{"formula": "Eu2Mg2SiGe", "sg": "Pmc21", "xc": "r2SCAN", "longitudinal sound velocity vl (polycrystalline) [km s⁻¹]": 4.312, "transverse wave speed cT in a polycrystalline solid [km s⁻¹]": 2.627, "θD from elastic constants [K]": 299.4}
{"formula": "Ca3BrCl5", "sg": "Amm2", "xc": "PBEsol", "effective mass of electrons [mₑ]": 0.92}
{"formula": "NaLiSnF6", "sg": "P312", "case": "at the lattice parameters of NaLiTiF6", "xc": "GW (G0W0@r2SCAN)", "calculated minimum direct band gap [eV]": 10.04}
{"formula": "Cu2Ga2TeS3", "sg": "C2", "xc": "PET-MAD-S 1.6 (machine-learned potential)", "formation energy [eV/atom]": -0.61}
{"formula": "Zr2SiPTe2", "sg": "P-4m2", "xc": "rVV10", "volume [Å³ per atom]": 23.4}
{"formula": "Mg4S2SeTe", "sg": "Pm", "xc": "vdW-DF3-opt1", "remark": "doubtful", "hole conductivity effective mass (directional harmonic mean) [mₑ]": 0.542}
{"formula": "Ba2PbSiSe6", "sg": "C2", "xc": "LAK", "formation energy [eV/atom]": -1.10}
{"formula": "V5Co", "sg": "P2/m", "xc": "HSE06", "calculated band gap [eV]": 0.00}
{"formula": "MgAgCl3", "sg": "R-3", "case": "under biaxial strain of +4.5% in the (0001) plane", "xc": "PBEsol+D3(BJ)", "average in-plane stress (tensile positive) [GPa]": 3.400}
{"formula": "SnSiGe4N8", "sg": "Pm", "xc": "HSE06", "effective mass of electrons [mₑ]": 0.28}
{"formula": "Ir2ZnAl", "sg": "P4/mmm", "xc": "r2SCAN", "volume [Å³ per atom]": 13.4}
{"formula": "Lu2NbPO8", "sg": "P-42m", "xc": "PBEsol", "shear modulus (VRH average) [GPa]": 52.29, "VRH Young's modulus [GPa]": 142.3, "max. Γ phonon freq. (computed cell) [1/cm]": 908.6, "isotropic Poisson ratio (VRH)": 0.361, "longitudinal sound velocity vl (polycrystalline) [km s⁻¹]": 5.634, "transverse wave speed cT in a polycrystalline solid [km s⁻¹]": 2.630}
{"formula": "hexagonal trilithium phosphide", "sg": "P63/mmc", "xc": "r2SCAN", "volume [Å³ per atom]": 14.5, "experiment": "volume 14.63 Å³/atom (167 K, diffraction)"}
{"formula": "LuSc3N4", "sg": "P4/mmm", "xc": "r2SCAN", "calculated minimum direct band gap [eV]": 0.158}
{"formula": "2H-tungsten(IV) selenide", "sg": "P63/mmc", "xc": "HSE06", "calculated band gap [eV]": 1.52, "experiment": "band gap 1.32 eV (layered bulk crystal, scanning tunnelling spectroscopy)"}
{"formula": "CsNaCdO2", "sg": "C2/m", "xc": "r2SCAN+rVV10", "formation energy [eV/atom]": -1.35}
{"formula": "MoN2F4", "sg": "P-1", "case": "+1.6% uniaxial strain along [100]", "xc": "rVV10", "remark": "without LO-TO splitting", "highest Γ-point phonon frequency [1/cm]": 2320}
{"formula": "Zr4PdHg", "sg": "P4/mmm", "xc": "BLYP", "near-Fermi-level density of states (DOS, window half-width ≈ 0.2 eV) [states/eV per atom]": 0.896}
{"formula": "L21 NbRu2Al", "case": "+0.8% [001] uniaxial strain", "xc": "HSE06", "remark": "doubtful", "calculated minimum direct band gap [eV]": 0.531}
{"formula": "VTi3C2N2", "sg": "P4/mmm", "xc": "GFN1-xTB (tight binding)", "C44 [GPa]": 117.3, "isotropic Poisson ratio (VRH)": 0.290, "longitudinal sound velocity vl (polycrystalline) [km s⁻¹]": 8.502, "transverse wave speed cT in a polycrystalline solid [km s⁻¹]": 4.622, "θD from elastic constants [K]": 741.2}
{"formula": "W3Rh5", "sg": "Amm2", "case": "at a pressure of 4.5 GPa", "xc": "v2-sregTM", "near-Fermi-level density of states (DOS, window half-width ≈ 0.2 eV) [states/eV per atom]": 0.785}
{"formula": "Hf2RuAu", "sg": "Fm-3m", "xc": "PBEsol", "remark": "without LO-TO splitting", "highest Γ-point phonon frequency [1/cm]": 137}
{"formula": "LuIrSi3", "sg": "I4mm", "xc": "r2SCAN", "volume [Å³ per atom]": 16.6}
{"formula": "HfAu4Al3", "sg": "P4/mmm", "xc": "PET-OMat-S (machine-learned potential)", "formation energy [eV/atom]": -0.40}